Calculated properties

Calculations on Ga4AlB3N4As4 (P3m1) with PBEsol yield an average volume per atom of 14 A^3/atom. With PBE, we obtain for a neutral In vacancy in In2Ga3Sb5 (C2) (30-atom cell, from the pure elements) a formation energy of 2.3 eV. With PBE, we obtain for a (001)-cut slab of chromium phosphide (CrP) (around 9 angstroms thick, outermost phosphorus swapped out for antimony) a WF of 4.6 eV. With r²SCAN, we obtain for a (010)-oriented CaZrCo4Si4 surface (No. 12) (5.7 Å thin film) a DOS within ~0.2 eV of E_F of 0.682 states/eV per atom. Calculations on a Sb atom occupying a Ge lattice site in Sn2GeSiO8 (No. 3) (1 in every 4 substituted) with r2SCAN+D3(BJ) (remark: doubtful: it includes the strain energy of another functional's geometry) yield a substitutional energy of 2.7 eV. With PBEsol, we obtain for the (100) surface of PtPdSi2 (Pmn21) (7.1 Å film) a surface energy γ of 1.7 J m⁻². With PBEsol, we obtain for Fe2AlB2 MAB phase an average volume per atom of 9 A^3/atom. As measured, it has a volume of 9.28 Å³/atom (diffraction). Calculations on ellisite (Tl3AsS3) (No. 160) with PBEsol yield a highest Γ-point phonon frequency of the simulation cell of 342.1 cm⁻¹. Calculations on Sc3Al2N5 (R-3m) with PBEsol yield a theoretical widest DOS gap near the Fermi level E_F of 0.221 eV and a theoretical gap between the highest occupied and lowest unoccupied levels of 0.221 eV. With PBEsol, we obtain for LiNbO3-type zinc metastannate (remark: doubtful) a relative permittivity ε_r (electronic contribution, averaged over directions) of 4.902 and a zero-frequency electronic refractive index (directional average) of 2.214. Calculations on NiAs-type SnCu (No. 194) with LDA yield an a-axis length of 4.076 Å and a lattice parameter c of 4.936 Å. Experiment gives it a = 4.198, c = 5.096 Å (NiAs type, 298 K). Calculations on a (100)-oriented TaWO4 surface (No. 65) (7.0 Å thin film) with PBEsol (remark: doubtful) yield a DOS within ~0.2 eV of E_F of 0.651 states/eV per atom.